Computed values

SevenNet-0+D3(BJ) (machine-learned potential) predicts that a 2D slab of trigonal In$_{2}$TeSe (P3m1) (1 layer thick) has a formation energy of -0.29 eV per atom.
PBE gives Ni4AgCuSn2 (P4/mmm) a formation energy of -0.09 eV per atom.
SevenNet-l3i5 (machine-learned potential) predicts that monoclinic GeSiO$_{4}$ (Pc) has a formation energy of -2.19 eV per atom.
revPBE predicts that trigonal Na$_{2}$Li$_{2}$Se$_{3}$S (P3m1) has a formation energy of -0.85 eV per atom.
BLYP gives orthorhombic Cu$_{2}$NiSn (Cmcm) (remark: doubtful: it includes the strain energy of another functional's geometry) a formation energy of 0.13 eV per atom. In the lab, Cu2NiSn (alloy, Fm-3m) shows a formation enthalpy of -56.39 kJ/mol (298 K, tin solution drop calorimetry).
PET-MAD-S 1.6 (machine-learned potential) gives Al5P2As3 (Cm) a formation energy of -0.66 eV per atom.
LDA gives monoclinic ZnTiAs$_{2}$S$_{8}$ (C2) (remark: doubtful: it includes the strain energy of another functional's geometry) a formation energy of -0.46 eV per atom.
AM05 predicts that tetragonal Fe$_{2}$CoNi (P4/mmm) (remark: doubtful: it includes the strain energy of another functional's geometry) has a formation energy of 0.01 eV per atom.
PBEsol predicts that HfZrNb2O8 (Pm) has a formation energy of -3.04 eV per atom.
r²SCAN gives monoclinic Li$_{2}$Ga$_{2}$SeS$_{3}$ (Cm) (remark: doubtful: it includes the strain energy of another functional's geometry) a formation energy of -1.01 eV per atom.
PBE predicts that tetragonal Ba$_{2}$CaPbZr$_{4}$O$_{12}$ (I4/mmm) (remark: doubtful: it includes the strain energy of another functional's geometry) has a formation energy of -3.02 eV per atom.
r²SCAN predicts that MgSnPbBr6 (P312) has a formation energy of -1.25 eV per atom.
MACE-MPA-0 (machine-learned potential) predicts that orthorhombic hafnium silicate (HfSiO$_{4}$) (Pmmm) has a formation energy of -2.99 eV per atom. As measured, HfSiO4 (I41/amd) has a formation enthalpy of -2050 kJ/mol (powder, 298 K, drop solution calorimetry).
MACE-MPA-0 (machine-learned potential) gives monoclinic WMoTe$_{4}$ (Cm) (remark: doubtful: it includes the strain energy of another functional's geometry) a formation energy of -0.17 eV per atom.
PW91 predicts that trigonal AuFeTe$_{2}$ (P-3m1) (remark: doubtful: it includes the strain energy of another functional's geometry) has a formation energy of 0.28 eV per atom.
PBE gives orthorhombic Li$_{8}$SiGeO$_{8}$ (Amm2) a formation energy of -2.20 eV per atom.
PBEsol predicts that tetragonal Zn$_{5}$Se$_{4}$Te (I-4m2) has a formation energy of -0.60 eV per atom.
PBEsol predicts that tetragonal tungsten disilicide (I4/mmm) has a formation energy of -0.45 eV per atom. Experiment gives WSi2 (I4/mmm) a formation enthalpy of -94.1 kJ/mol (298 K).
PBE+D3(BJ) predicts that Ta2WMoS8 (Cm) has a formation energy of -1.07 eV per atom.
PBEsol gives rhombohedral La$_{2}$CoNi (R3m) (remark: doubtful: it includes the strain energy of another functional's geometry) a formation energy of -0.08 eV per atom.
PW91 predicts that hexagonal NbSSe (P6$_{3}$mc) (remark: doubtful: it includes the strain energy of another functional's geometry) has a formation energy of -0.96 eV per atom.
SevenNet-0 (machine-learned potential) predicts that orthorhombic germanium selenide (remark: doubtful: it includes the strain energy of another functional's geometry) has a formation energy of -0.25 eV per atom. As measured, it has a formation enthalpy of -50.3 kJ/mol, or -0.261 eV/atom (298.15 K, fluorine combustion calorimetry).
PBEsol predicts that rhombohedral ScInO$_{3}$ (R-3) (remark: doubtful: it includes the strain energy of another functional's geometry) has a formation energy of -2.63 eV per atom.
PBE+D3 predicts that monoclinic CdBiO$_{2}$Cl (P2$_{1}$/m) has a formation energy of -1.25 eV per atom.